InB2P3 (Cmcm) | rev-vdW-DF2 | cell volume per atom 19 Å^3/atom
Ba3HfNb2O9 (P4/mmm) | MACE-MPA-0 (machine-learned potential) | cell volume per atom 15 Å^3/atom
Ga2S2Te (I41md) | PBE | cell volume per atom 27 Å^3/atom
Fe13Si3 (Pm-3m) | PBEsol | cell volume per atom 11 Å^3/atom
Ga2CO (P-6m2) | MACE-MPA-0 (machine-learned potential) | cell volume per atom 12 Å^3/atom
CrMo3O12 (Pm) | r2SCAN+rVV10 | cell volume per atom 12 Å^3/atom
Pb3Ti2SnO9 (Pm), +0.8% uniaxial strain along [010] | PBE | cell volume per atom 15 Å^3/atom
Ga3AsSb2 (I-4m2) | PBEsol | cell volume per atom 27 Å^3/atom
Sc2BC2 (I4/mmm) | SevenNet-0 (machine-learned potential) | cell volume per atom 12 Å^3/atom
Cd2AsF (R3m), at 2 GPa | PBE | cell volume per atom 20 Å^3/atom
Hf2ZrSnO8 (Pmm2) | PBE | cell volume per atom 12 Å^3/atom
rock-salt niobium(III) nitride | LDA (remark: doubtful: the cell's symmetry or starting geometry may have kept it from a lower structure) | cell volume per atom 10 Å^3/atom; vs experimental value: volume 10.47 Å³/atom (diffraction)